First-principles data

crystal, symmetry, case, observed, theory, remark, volume [Å³ per atom]
ilmenite-type zinc metatitanate, "R-3, #148", R-3 atomic arrangement with 25% mixed pairs, -, r2SCAN, -, 10.4
Si2BGe, "C2/m, #12", -, -, r2SCAN, doubtful: a label or description may not fit the structure that was computed, 17.7
Cs2CdZnF6, "P4/mmm, #123", P4/mmm atomic arrangement with 33% mixed pairs, -, PBEsol, -, 16.4
C14H14Cl2CdN2O, "P-1, #2", -, "volume = 11.64 Å³/atom (293 K, diffraction)", rVV10, -, 10.9